DFT results

According to PBEsol, rhombohedral KAgBrI (#160) (1.5 GPa) has an electron effective mass of 0.26 electron masses.
At the PBEsol level, rhombohedral BaAl2NbO6 (#155) shows a density of 5.836 g/cm³, a mean distance to the nearest neighbour of 1.979 Å, a lattice constant a of 5.326 Å and a lattice constant c of 13.21 Å.
At the HSE06 level, Sr2FeO3F (P4/nmm) (+1% biaxial strain in the (001) plane, other dimensions held) shows a magnetic moment of 0.71 μB per atom.
According to PBE, LiY6Ag (P-6m2) has a density of 4.695 g/cm³, a mean distance to the nearest neighbour of 3.361 Å, a lattice constant a of 6.964 Å, a lattice constant c of 5.458 Å and a mean distance from the Li site to its 12 nearest neighbours of 3.423 Å.
Experimentally, unstrained PtSe2 (P-3m1) has a volume of 20.18 Å³/atom (diffraction). According to PBE+D3(BJ), CdI2-type PtSe2 (uniaxially strained by +1.2% along [1-100]) has a volume of 19.8 Å³ per atom.
According to PBEsol, hexagonal ordered Sn0.5Si0.5C (#186) has a hole mass (harmonic mean over directions) of 0.507 m_e.
At the EAM (force field) level, tetragonal Mo3Al5 (#123) shows a lowest optical phonon at the zone centre (negative if imaginary) of 74.62 cm⁻¹.
According to LDA, tetragonal ordered Zr0.5Ti0.5S2 (#115) (remark: doubtful: the gap is so narrow that the bands may be crossed or inverted) has a calculated band gap of 0.11 eV.
Measurements on unstrained Ag3AsSe3 (R3c) find a = 11.299, c = 8.759 Å (diffraction). At the PBE level, Ag3AsSe3 (R3c) (-2% biaxial strain in the (0001) plane) shows a lattice constant a of 11.19 Å, a lattice constant c of 9.693 Å, a density of 6.021 g/cm³, a mean distance to the nearest neighbour of 2.498 Å, a shortest distance from Ag to its first shell of neighbours of 2.555 Å and a longest distance from Ag to its first shell of neighbours of 2.864 Å.
According to rigid-ion Morse (force field), orthorhombic SnGe2SiO8 (#47) has a lowest optical phonon at the zone centre (negative if imaginary) of -160.0 cm⁻¹.
Experimentally, SiC (cubic, F-43m) has a smallest direct gap of 6.0 eV (300 K). According to PBEsol, 14H-SiC (#156) has a calculated smallest direct gap of 2.809 eV.
At the HSE06 level, a 2D slab of GeNBr shows a calculated smallest direct gap of 2.623 eV.
According to HSE06, orthorhombic Na2CuP (#63) has a calculated smallest direct gap of 1.466 eV.
According to SevenNet-l3i5+D3(BJ) (machine-learned potential), CdZnSeTe (Pmm2) (-1.6% biaxial strain in the (100) plane) has a lowest optical phonon at the zone centre (negative if imaginary) of 36.14 cm⁻¹.
According to RPBE, L12 TaCo3 (+3% isotropic strain within the (111) plane) has a calculated band gap of 0.00 eV.
At the revPBE level, monoclinic HfTiGeSi3 (#5) shows a calculated band gap of 0.00 eV.
According to r²SCAN, hexagonal CaGa2 (#194) has a volume of 21.0 Å³ per atom.
At the PBE level, monoclinic ordered Si1.5Ge1.5N4 (#6) shows a lattice constant a of 7.867 Å, a lattice constant b of 3.014 Å, a lattice constant c of 7.896 Å, a density of 4.230 g/cm³, a mean distance to the nearest neighbour of 1.771 Å and a β of the conventional cell of 119.7 °.
According to optB88-vdW, cubic PbHfO3 has a Poisson's ratio (Hill average) of 0.268, a longitudinal speed of sound in a polycrystal of 5.401 km/s, a transverse speed of sound in a polycrystal of 3.039 km/s and an elastic Debye temperature of 416.2 K.
At the PBE+D3(BJ) level, hexagonal BiTeCl (#186) (under biaxial strain of +1.6% in the (0001) plane, other dimensions fixed) (remark: doubtful) shows a static dielectric constant of 25.1.
At the PBE+D3 level, orthorhombic LiAuClI (#25) (remark: doubtful: it includes the strain energy of another functional's geometry) shows a formation energy of -0.81 eV per atom.
At the PBE0 level, rock-salt MgS (Fm-3m) shows a calculated band gap of 4.50 eV.
As measured, Ga (face-centred orthorhombic, Cmce) has a density of 5.91 g/cm³ (293 K). At the PBEsol level, cubic Ga (#220) shows a density of 6.472 g/cm³, a mean distance to the nearest neighbour of 2.801 Å, a lattice constant a of 5.988 Å and a shortest distance from Ga to another atom of 2.801 Å.
At the PBEsol level, tetragonal In2GaAlN4 (#82) (+1.5% isotropic strain within the (001) plane) (remark: doubtful) shows a mean electronic relative permittivity of 7.010 and a long-wavelength refractive index (mean over directions) of 2.648.
According to PBE, monoclinic Ti2Mo3Ni (#8) has a density of states within about 0.2 eV of the Fermi level of 1.156 states/eV per atom.
According to revTPSS, tetragonal VMoO5 (#107) has a density of states within about 0.2 eV of the Fermi level of 0.285 states/eV per atom.
Measurements on Si0.5Ge0.5 (alloy, amorphous) find an optical gap of 1.45 eV (film, hydrogenated a-Si,Ge:H, about 50 at.% Ge, glow discharge, Tauc plot). According to PBE, orthorhombic ordered Si0.5Ge0.5 (#51) (under biaxial strain of +2.4% in the (100) plane, other dimensions fixed) has a calculated band gap of 0.17 eV.
According to PET-OMat-S (machine-learned potential), rhombohedral MgHg4S4Se (#160) has a formation energy of -0.38 eV per atom.
According to PBE, high-temperature LaBO3 has a shortest distance from O to its first shell of neighbours of 1.381 Å and a longest distance from O to its first shell of neighbours of 1.384 Å.
According to LDA, trigonal GeZn5O6 (#156) (remark: doubtful: it includes the strain energy of another functional's geometry) has a formation energy of -1.65 eV per atom.
At the LDA level, a 2D slab of HfSSe shows an ionization energy of 5.81 eV.
According to revPBE, monoclinic Ni2Cu3 (#12) (+2% isotropic strain within the (001) plane) (remark: doubtful) has a density of states within about 0.2 eV of the Fermi level of 0.776 states/eV per atom.